At the r2SCAN meta-GGA level, a (10$\bar{1}$0)-oriented surface of Fe-Co compound FeCo$_{3}$ in P$\bar{3}$m1, trigonal (slab thickness = 4.2 Å) shows a net magnetic moment of 2.13 μB/atom.
At the HSE03 level, CeAgAs$_{2}$ (cerium silver arsenide) in P4/nmm, tetragonal shows a net magnetic moment of 0.21 μB/atom. When CeAgAs2 (orthorhombic ordered variant of HfCuSi2 type, Pbcm) is measured, the saturation moment per atom is 0.3 μB (single crystal, in a saturating field, 2 K, isothermal magnetisation).
According to HSE06 hybrid DFT, a (010)-oriented surface of AgCoF$_{4}$ (silver cobalt fluoride) in Cmmm, orthorhombic (slab thickness = 3.6 Å) (remark: not the ground state) has a net magnetic moment of 0.67 μB/atom.
According to rVV10, a sheet of ordered CrTeBr$_{0.5}$I$_{0.5}$ in Pmm2, orthorhombic (1 layer thick) has a net magnetic moment of 1.01 μB/atom.
According to v2-sregTM, a (001) film of Ru-Co compound Ru$_{2}$Co$_{3}$ (~13 Å thick ({110} of the parent cubic lattice)) has a net magnetic moment of 1.05 μB/atom.
At the HSE12s level, InCrS$_{3}$ (indium chromium sulfide) in Cmc2$_{1}$, orthorhombic shows a net magnetic moment of 0.60 μB/atom.
According to HLE17, CrISe in Pmmn, orthorhombic has a net magnetic moment of 1.00 μB/atom.
At the r2SCAN meta-GGA level, the Co-Ag-Al compound CoAg$_{2}$Al$_{2}$ in I4mm, tetragonal shows a net magnetic moment of 0.21 μB/atom.
According to r2SCAN meta-GGA, Ge$_{3}$O$_{8}$V in Immm, orthorhombic has a net magnetic moment of 0.08 μB/atom.
According to HSE12, the (100) surface of CoAg3Cu2 in C2/m (8.2 Å film) has a net magnetic moment of 0.33 μB/atom.
According to r2SCAN meta-GGA, Pu2Pt2In in P4/mbm (remark: not the ground state) has a net magnetic moment of 2.04 μB/atom.
According to r2SCAN meta-GGA, a (001)-oriented surface of Cr-Rh compound Cr$_{2}$Rh$_{5}$ in C2/c, monoclinic (slab thickness = 16.9 Å) (remark: doubtful) has a net magnetic moment of 0.47 μB/atom.
According to HISS, a (010)-oriented surface of NaO$_{8}$S$_{2}$Tm in P2$_{1}$/m, monoclinic (slab thickness = 6.9 Å) has a net magnetic moment of 0.17 μB/atom.
According to DFT (PBEsol), a (001)-oriented surface of Cr-Pd compound CrPd$_{4}$ in I4/m, tetragonal (slab thickness = 3.9 Å) (remark: not the ground state) has a net magnetic moment of 0.63 μB/atom.
According to r2SCAN meta-GGA, the (110) surface of FeRhAl2 in P4/mmm (6.2 Å film) has a net magnetic moment of 0.55 μB/atom.
At the r2SCAN+D3(BJ) level, 1T-S$_{2}$V in P$\bar{3}$m1, trigonal shows a net magnetic moment of 0.32 μB/atom.